formula	space group	system	theory	remark	result	measured
O12Pb2SnSr2Ti2Zr	I4mm	(110) in-plane biaxial strain of -1%	GGA-PBEsol	-	strain energy 2.517 meV atom⁻¹; direction-averaged in-plane stress σ_ip (positive for tension) -2.897 GPa	-
Fe2CoNi5 intermetallic	P4/mmm	-	r²SCAN+rVV10	-	DOS within ~0.2 eV of E_F 0.378 states/eV per atom; DOS spin polarization near E_F -32.18 %; largest atomic spin magnetic moment 3.060 μB	-
Cu2BiCl	R3m	-	GGA-PBE	-	enthalpy of formation -0.04 eV per atom	-
Fe2CoNiB2	Pma2	-	r²SCAN+rVV10	-	DOS within ~0.4 eV of E_F 0.585 states/eV per atom; DOS spin polarization near E_F -51.22 %; largest atomic spin magnetic moment 2.404 μB	-
CMoNZr	P4/mmm	-	GGA-PBEsol	-	enthalpy of formation -0.84 eV per atom	-
FePtNi6 intermetallic	Pmm2	(001) in-plane biaxial strain of -1.5%	MACE-MPA-0 (machine-learned potential)	-	average volume per atom 11.5 Å³/atom	-
hafnium vanadium sulfide (HfVS4)	P-6m2	biaxially strained by +1.6% in the (0001) plane, cell otherwise fixed	PBE+D3(BJ)	-	mean nearest-neighbour distance 2.472 angstrom; minimum distance from V to its nearest neighbors 2.421 angstrom; longest V bond length in the first coordination shell 2.421 angstrom	-
Gd3Ag4Ge4	Immm	-	PBE+U	-	largest atomic spin magnetic moment 6.950 μB	-
gamma-silicon nitride	-	(110) in-plane biaxial strain of +0.8%	r²SCAN	-	ρ 3.978 g/cm^3; mean nearest-neighbour distance 1.810 angstrom; minimum distance from Si to its nearest neighbors 1.777 angstrom; longest Si bond length in the first coordination shell 1.891 angstrom; lattice strain perpendicular to the (110) planes -0.228 %	unstrained Si3N4 (γ, Fd-3m): density 4 g/cm³
ordered Ge0.25Si0.75	P-4m2	biaxially strained by +3% in the (100) plane, cell otherwise fixed	r²SCAN	-	strain energy 25.19 meV atom⁻¹; direction-averaged in-plane stress σ_ip (positive for tension) 6.121 GPa	-
ordered Ge0.25Si0.75O2	P-4	+3% axial strain in the [100] direction	PW91	-	calculated minimum direct energy gap 5.519 eV	-
CdS	P63mc	+1% biaxial strain in the (10-10) plane	LDA	-	electron effective mass 0.10 m_0	unstrained CdS (phase not stated): electron mass 0.2 m_e (isotropic)
ordered Zr0.25Ti0.75Si2	C222	-2% axial strain in the [100] direction	GGA-PBEsol	-	a-axis length 8.136 angstrom; lattice parameter b 8.644 angstrom; lattice parameter c 4.850 angstrom; ρ 4.474 g/cm^3; mean nearest-neighbour distance 2.544 angstrom; minimum distance from Si to its nearest neighbors 2.514 angstrom	-
gadolinium yttrium oxide (GdYO2)	R3m	-	GGA-PBE	-	enthalpy of formation -2.72 eV per atom	-
AsBGaP	R3m	-0.75% axial strain in the [1-100] direction	r²SCAN+rVV10	-	lowest zone-center optical phonon frequency (negative if imaginary) 100.8 cm⁻¹	-
BaCaGa2Bi2 intermetallic	P2/m	-1.2% axial strain in the [100] direction	GGA-PBEsol	-	a-axis length 4.490 angstrom; lattice parameter b 4.460 angstrom; lattice parameter c 9.025 angstrom; ρ 6.756 g/cm^3; mean nearest-neighbour distance 2.880 angstrom; minimum distance from Ba to its nearest neighbors 3.648 angstrom	-
As2Ga3InP2	Pmm2	(001) in-plane biaxial strain of +1%	GGA-PBEsol	-	a-axis length 4.026 angstrom; lattice parameter b 4.038 angstrom; lattice parameter c 11.24 angstrom; ρ 4.867 g/cm^3; mean nearest-neighbour distance 2.433 angstrom; minimum distance from As to its nearest neighbors 2.450 angstrom	-
iron oxide (Fe4O5)	Cmcm	-	GGA-PBE	-	DOS within ~0.4 eV of E_F 0.668 states/eV per atom; DOS spin polarization near E_F -82.22 %; largest atomic spin magnetic moment 3.761 μB	-
L12 HfRh3	-	pressurized to 10 GPa	rSCAN	-	average volume per atom 14.4 Å³/atom	HfRh3 (Pm-3m) at ambient pressure: volume 14.96 Å³/atom (diffraction)
HfFe6Ga6 intermetallic	Immm	-	GGA-PBE	-	enthalpy of formation -0.28 eV per atom	-
magnesium zinc tin oxide (MgZnSnO4)	Imma	-	SevenNet-0 (machine-learned potential)	without LO-TO splitting	highest optical phonon frequency at Γ 608 cm⁻¹	-
InGaSe2Te	R3m	-	PBE+D3(BJ)	-	DOS within ~0.2 eV of E_F 0.262 states/eV per atom	-
LuYZrTa intermetallic	Pmm2	-	SevenNet-l3i5 (machine-learned potential)	-	enthalpy of formation 0.25 eV per atom	-
PtPd3GeSi3	Pm	-	MACE-MPA-0 (machine-learned potential)	-	average volume per atom 15.2 Å³/atom	-